Formula  Space group  Case  Theory  Remark  Result  experiment
L12 PdCu3  Pm-3m  copper-site bismuth (BiCu), 1 in 24  BEEF-vdW  doubtful: it includes the strain energy of another functional's geometry  substitutional energy 0.41 eV  -
BaZnP  C2/m  -  r2SCAN  -  unit-cell parameter a 11.84 Å; lattice parameter b 4.172 Å; c 6.739 Å; theoretical density 4.665 g cm⁻³; average distance from each atom to its closest neighbor 2.674 Å; ∠(a, c) of the conventional cell 91.14 degrees  -
NbCoAl  Pnma  (010) surface, 7.7 Å film  HSE06  doubtful: it includes the strain energy of another functional's geometry  surface formation energy 2.23 J m⁻²  -
monoclinic InGa6As7  Cm  arsenic-site tellurium (TeAs) (site 5 of 7), 1 in 21  r2SCAN  -  calculated largest gap near E_F 0.336 eV; calculated energy separation between the highest filled and lowest empty states 0.000 eV  -
monoclinic SrCaAg  C2/m  (110) surface plane, 16.1 Å film  HSE06  -  electronic density of states near the Fermi level (within about 0.2 eV) 0.585 states/eV per atom  -
trigonal Fe5Si  P-3m1  (11-20) surface plane, 3.9 Å film  PET-OMat-S (machine-learned potential)  -  surface formation energy 2.31 J m⁻²  -
K4InBr5  I4/m  -  SCAN+rVV10  -  conduction-band effective mass 0.54 mₑ  -
tetragonal ordered Rb0.5Li0.5Cl  P4/nmm  (100) surface plane, 11.8 Å film  PBEsol  -  conduction band minimum below the vacuum level 1.48 eV  -
tetragonal SrTiO3  -  oxygen-site selenium (SeO) (4-fold site), 1 in 24  B3LYP  -  calculated largest gap near E_F 3.215 eV; calculated energy separation between the highest filled and lowest empty states 3.215 eV  undoped SrTiO3 (perovskite, I4/mcm): band gap 3.22 eV (single crystal, 8 K, photoluminescence)
hexagonal Zr2InN  P63/mmc  indium-site aluminum (AlIn), 1 in 8  HSE06  -  electronic density of states near the Fermi level (within about 0.4 eV) 0.319 states/eV per atom  -
KGa3  F222  Sn substituting for Ga (5-fold site), 1 in 18  EV93  -  calculated largest gap near E_F 0.238 eV; calculated energy separation between the highest filled and lowest empty states 0.000 eV  -
FeNi2  P-62m  Co substituting for Fe (site 1 of 2), 1 in 9  r2SCAN  -  electronic density of states near the Fermi level (within about 0.4 eV) 0.800 states/eV per atom; electron spin polarization in an energy window around E_F -66.34 %; net spin magnetization integrated over the cell 37.24 μB; highest spin moment of any atom 3.049 μB  -